## triclinic CuAg₃Zn₂Si₂S₈ (P1, No. 1), +1% axial strain in the [010] direction
r2SCAN results
mean electron mass: 0.23 m_e

## orthorhombic CuCo₅ (Cmmm, No. 65), +0.75% isotropic strain within the (100) plane
r2SCAN results
theoretical band gap: 0.00 eV

## monoclinic Ta₂Nb₂C₃ (C2/m, No. 12)
PBEsol results
density of states within about 0.2 eV of the Fermi level: 0.368 states/eV per atom

## Ti3Ru2Fe (P4/mmm), at 12 GPa
r2SCAN results
lattice constant a: 2.984 Å
lattice constant c: 8.932 Å
density: 8.385 g/cm³
mean distance to the nearest neighbour: 2.573 Å
shortest distance from Ru to its first shell of neighbours: 2.598 Å
longest distance from Ru to its first shell of neighbours: 2.603 Å

## tetragonal Zr₂Pd₂InP (I4̄2d, No. 122), +0.75% isotropic strain within the (100) plane
PET-MAD-S 1.6 (machine-learned potential) results
volume: 19.9 Å³/atom

## monoclinic Ni₃Au₂CuSn₂ (Pm, No. 6), [100] axis strained by +2.4%, remaining dimensions unchanged
r2SCAN results
theoretical band gap: 0.00 eV

## Ba2CuInO3S (P4/nmm)
MN15 results
onset of strong absorption (10 per μm): 5.126 eV
reflectance at 589 nm: 12.42 %
refractive index at 589 nm: 2.088
extinction coefficient at 589 nm: 0.000
refractive index at 193 nm: 2.294
extinction coefficient at 193 nm: 0.620

## rhombohedral Hg₃Mg₄S₃Te₄ (R3m, No. 160)
PET-OMat-S (machine-learned potential) results
energy of formation: -0.66 eV/atom

## tetragonal VCuGa₂ (P4/mmm, No. 123)
optB88-vdW results
remark: without LO-TO splitting
top optical phonon: 279 cm-1

## tetragonal carbon dioxide (CO₂) (P4₂/mnm, No. 136), at 2 GPa
HISS results
mean electron mass: 0.74 m_e

## orthorhombic gallium orthotantalate (GaTaO₄) (Pnc2, No. 30)
SevenNet-l3i5 (machine-learned potential) results
volume: 11.0 Å³/atom

## C12H14Cl2P2O8 (P-1)
HSE06+D3(BJ) results
theoretical smallest direct gap: 4.258 eV

## rhombohedral H₄MnAs₃NS₆ (R3, No. 146), (0001) biaxial strain, ε_∥ = +2.25%, ε_⊥ = 0
PBEsol results
theoretical band gap: 0.96 eV
observed: unstrained H4MnAs3NS6 (R3): band gap = 2.08 eV (optical absorption edge)

## triclinic C₁₀H₇N₃ (P1̄, No. 2)
r2SCAN+D3(BJ) results
theoretical band gap: 2.42 eV

## hexagonal La₁₂NiAuIn₄ (P6̄2m, No. 189)
r2SCAN+rVV10 results
energy of formation: -0.44 eV/atom

## Ga3In4As4Sb3 (R3m), +2% biaxial strain in the (0001) plane
r2SCAN results
volume: 29.5 Å³/atom

## CsAlSe2 (C2/c)
SCAN results
mean electron mass: 0.28 m_e

## tetragonal TiMn₂Mg (P4/mmm, No. 123)
PBEsol results
remark: doubtful
density: 5.418 g/cm³
mean distance to the nearest neighbour: 2.628 Å
lattice constant a: 4.217 Å
lattice constant c: 3.137 Å
mean distance from the Mg site to its 8 nearest neighbours: 2.628 Å

## MgCu2TiTe4 (I-4)
HSEsol results
theoretical smallest direct gap: 1.836 eV

## tetragonal Ca₃GeSe₄ (P4/mmm, No. 123), at the lattice parameters of Ca₃SnSe₄
r2SCAN results
shear modulus (Hill average): 32.19 GPa
Young's modulus (Hill average): 77.59 GPa
elastic constant C11: 87.76 GPa
elastic constant C12: 28.64 GPa
elastic constant C13: 16.19 GPa

## cubic BaSrHgSn (F4̄3m, No. 216)
LDA results
shear modulus (Hill average): 22.17 GPa
Young's modulus (Hill average): 55.32 GPa
elastic constant C11: 60.47 GPa
elastic constant C12: 24.56 GPa
elastic constant C44: 25.53 GPa
Poisson's ratio (Hill average): 0.248

## trigonal Ni₂Ag₂In₅Bi (P3m1, No. 156), +3% isotropic strain within the (0001) plane
r2SCAN results
lattice constant a: 4.672 Å
lattice constant c: 11.43 Å
density: 8.579 g/cm³
mean distance to the nearest neighbour: 2.740 Å
shortest distance from In to its first shell of neighbours: 2.650 Å
longest distance from In to its first shell of neighbours: 3.523 Å

## tetragonal W₄Mo₃ (I4/mmm, No. 139), +2% axial strain in the [110] direction
r2SCAN results
volume: 16.0 Å³/atom

## cubic potassium metatantalate (KTaO₃) (Pm3̄m, No. 221)
WC results
volume: 12.7 Å³/atom
observed: volume = 12.69 Å³/atom (298 K, diffraction)